Calculated properties

Bi<sub>8</sub>Te<sub>9</sub> in #166, +2.25% biaxial strain in the (0001) plane by PET-MAD-S 1.6+D3(BJ) (machine-learned potential) → cell volume per atom 35.3 A^3/atom [experiment: unstrained Bi8Te9 (R-3m): volume = 34.02 Å³/atom (diffraction)]
SrMg<sub>2</sub>Al in #123 by PET-MAD-S 1.6 (machine-learned potential) → shear modulus (VRH average) 19.54 GPa, E<sub>Hill</sub> 48.66 GPa, elastic tensor component C<sub>11</sub> 40.34 GPa, elastic tensor component C<sub>12</sub> 21.97 GPa, elastic tensor component C<sub>13</sub> 27.57 GPa, elastic tensor component C<sub>33</sub> 61.21 GPa
NbW<sub>3</sub>S<sub>2</sub>Se<sub>6</sub> in #156, +3.6% biaxial strain in the (0001) plane by GFN1-xTB (tight binding) → cell volume per atom 19.1 A^3/atom
W3MoS3Se5 in P3m1, -1.2% biaxial strain in the (0001) plane by GFN1-xTB (tight binding) → hole effective mass m<sub>h</sub>* harmonically averaged over directions 1.873 m_e
ordered Ta<sub>0.5</sub>Nb<sub>0.5</sub>Cr<sub>2</sub> in #216, +2% biaxial strain in the (001) plane by PBEsol → ρ 9.783 g/cc, mean distance to the closest neighbouring atom 2.544 angstrom, shortest Nb–neighbor distance in the first coordination shell 2.795 angstrom, largest Nb–ligand distance in the first coordination shell 2.985 angstrom, relative change in the (001) interplanar spacing -2.566 %
α-MnTe in #194 by PBE → cell volume per atom 23.5 A^3/atom [experiment: volume = 25.70 Å³/atom (300 K, diffraction)]
R8 Sn, at 2.5 GPa by optB88-vdW → D(E) averaged from about 0.2 eV below to about 0.2 eV above E<sub>F</sub> 0.197 states/eV per atom
CsSr2AsI2 in P-6m2 by PBE → cell volume per atom 42.6 A^3/atom